Crystal	Symmetry	Case	Theory	Result	measured
SbSiSe	P-1	-	r2SCAN+rVV10	lattice thermal conductivity along a at 300 K by the Boltzmann equation in r2SCAN 3.04 W/(m K); lattice thermal conductivity along b at 300 K by the Boltzmann equation in r2SCAN 9.60 W/(m K); lattice thermal conductivity along c at 300 K by the Boltzmann equation in r2SCAN 2.09 W/(m K); free path beyond which half of the heat is carried at 300 K by the Boltzmann equation in r2SCAN 37.5 nm; mean lattice thermal conductivity with one isotope of each element at 300 K by the Boltzmann equation in r2SCAN 4.66 W/(m K); share of the heat-carrying phonons' scattering that is by four-phonon collisions at 300 K by the Boltzmann equation in r2SCAN 11.8 %	-
Bi2TeSe2	Pnma, No. 62	-	r2SCAN+rVV10	volume 31.6 Å³ per atom	Bi2TeSe2 (R-3m): volume 29.43 Å³/atom (diffraction)
SrGa3Ge	I4mm, No. 107	-	G0W0 from r2SCAN	lifetime of electrons at 2 eV by G0W0 12.1 fs; inelastic mean free path of electrons at 2 eV by G0W0 9.4 nm; inelastic mean free path of electrons at 5 eV by G0W0 1.7 nm; lifetime of holes at 2 eV by G0W0 12.0 fs; inelastic mean free path of holes at 2 eV by G0W0 8.1 nm	-
potassium tetrathiophosphate	Pnma, No. 62	-	HSE06	calculated least direct gap 4.03 eV	-
YCuSi2	C2/m, No. 12	(001) surface	r2SCAN	surface energy 1.09 J/m²	-
orthorhombic zinc germanium nitride	Pna21, No. 33	-	DD-RSH-CAM with spin-orbit coupling	calculated band gap 3.71 eV	band gap 3.42 eV (powder)
hexagonal La2O3	P-3m1	-	HSE06	lattice thermal conductivity in its best direction at 300 K by the Boltzmann equation in HSE06 3.44 W/(m K)	-
ZnSnSbP	Cc, No. 9	-	r2SCAN+rVV10	lattice thermal conductivity along a at 300 K by the Boltzmann equation in r2SCAN 13.44 W/(m K); lattice thermal conductivity along b at 300 K by the Boltzmann equation in r2SCAN 13.20 W/(m K); lattice thermal conductivity along c at 300 K by the Boltzmann equation in r2SCAN 13.46 W/(m K); free path beyond which half of the heat is carried at 300 K by the Boltzmann equation in r2SCAN 182.6 nm; mean lattice thermal conductivity with one isotope of each element at 300 K by the Boltzmann equation in r2SCAN 14.11 W/(m K); share of the heat-carrying phonons' scattering that is by four-phonon collisions at 300 K by the Boltzmann equation in r2SCAN 13.0 %	-